[HSE06] TaYN₂O (space group P4mm), under 5 GPa pressure: calculated band gap = 1.88 eV [measured: TaYN2O (alloy, Pnma) at ambient pressure: band gap = 2.1 eV (diffuse reflectance)]